rocksalt sodium fluoride (space group No. 225) by BLYP → longitudinal wave velocity v_l 5.61 km/s, transverse elastic wave velocity 3.33 km/s, θ_D 465 K [observed: longitudinal speed of sound = 5.67 km/s (298 K), transverse speed of sound = 3.33 km/s (isotropic speed), Debye temperature = 492 K (from elastic constants at 4.2 K)]
ZrI3 (space group Pmmn) by PBE0 → lattice parameter a 6.716 Å, length of lattice vector b 13.821 Å, unit cell dimension c 8.032 Å [observed: a = 6.679, b = 12.594, c = 7.292 Å (293 K, diffraction, on the paper's own axes)]